Simulation summary

L10 AgAu (P4/mmm) | r²SCAN | plasma energy: 8.7 eV | root mean square Fermi speed: 1.40 ×10⁶ m/s | states of both spins at Fermi level: 0.26 per eV per atom | electron phonon coupling lambda: 0.18 | transport electron phonon coupling: 0.18 | phonon energy below which half of the transport coupling lies: 9.7 meV; vs experiment: Au0.5Ag0.5 (alloy, Fm-3m): plasma energy = 9.02 eV (film, Drude term of a Drude plus two-critical-point model)